First-principles data

Calculations on CuAl$_2$SbO$_6$ (P$\bar{1}$, #2) with r²SCAN+rVV10 yield an atomic volume of 10 A^3/atom. With r²SCAN+U, we obtain for Cu$_5$FeO$_4$ (P$\bar{1}$, #2) a total magnetic moment per atom of 0.0 μB/atom. With r2SCAN meta-GGA, we obtain for α-NaFeO2-type SrHfN$_2$ (R$\bar{3}$m, #166) a D$_{calc}$ of 8.58 g/cm^3 and an E$_{compound}$ − E$_{competing}$ phases of 16 meV per atom. With r²SCAN+rVV10, we obtain for LaNbF$_7$ (P2$_1$/c, #14) a D$_{calc}$ of 5.31 g/cm^3, an E$_{compound}$ − E$_{competing}$ phases of 34 meV per atom and an E$_{coh}$ of 5.72 eV per atom. With r2SCAN meta-GGA, we obtain for Ag$_4$Cu$_5$O$_{10}$ (P2/m, #10) an atomic volume of 13 A^3/atom. In experiments on LiMnO2 (Pmmn), the ordered moment is 3.69 μB (for Mn, at 11 K, by neutron diffraction, on a powder). Calculations on o-LiMnO$_2$ with r²SCANh yield a site magnetic moment (max.) of 3.23 Bohr magnetons, a spontaneous magnetization of 0.00 T and an E(lowest non-FM order) − E(FM) of -104 meV per magnetic atom. With r²SCAN+rVV10, we obtain for FeBSe$_3$ (P$\bar{1}$, #2) a D$_{calc}$ of 4.00 g/cm^3, an E$_{compound}$ − E$_{competing}$ phases of 81 meV per atom and an E$_{coh}$ of 4.09 eV per atom. With r2SCAN meta-GGA, we obtain for WFe (Cmmm, #65) an enthalpy of formation of 0.2 eV per atom.